DFT results

Experimentally, bulk LiO (P63/mmc) has an optical gap of 3.0 eV (powder, 295 K, UV/Vis diffuse reflectance). According to PW91, the (11-20) surface of hexagonal LiO (P63/mmc) (6.3 Å film) has a theoretical smallest direct gap of 2.239 eV.
At the HSE06@PBE level, Hf<sub>3</sub>S<sub>4</sub>Se<sub>2</sub> (C2/m) shows a theoretical smallest direct gap of 1.700 eV.
At the HSE06 level, the (11-20) surface of PbSnSSe (R3m) (12.6 Å film) shows a theoretical smallest direct gap of 1.841 eV.
According to PBE+D3(BJ), an atomically thin sheet of Sn<sub>2</sub>S<sub>3</sub>Se (Pm) (1 layer) has a theoretical smallest direct gap of 1.156 eV.
At the GGA-PBEsol level, a (11-20)-oriented surface of BeMgO<sub>2</sub> (P3m1) (9.1 Å film) shows a theoretical smallest direct gap of 3.526 eV.
In the lab, bulk HfO2 (phase not stated) shows a smallest direct gap of 5.9 eV. According to GGA-PBE, a (100)-oriented surface of tetragonal hafnium(IV) oxide (3.6 Å film) has a theoretical smallest direct gap of 4.105 eV.
According to HSE06@PBE, PbC2O4 (P-1) has a theoretical smallest direct gap of 4.119 eV.
Experiment gives bulk Sb2S3 (Pnma) a smallest direct gap of 1.72 eV (single crystal, direct, optical absorption). At the LDA level, an atomically thin sheet of Sb<sub>2</sub>S<sub>3</sub> (diantimony trisulfide) (R-3m) (3 layers) shows a theoretical smallest direct gap of 0.424 eV.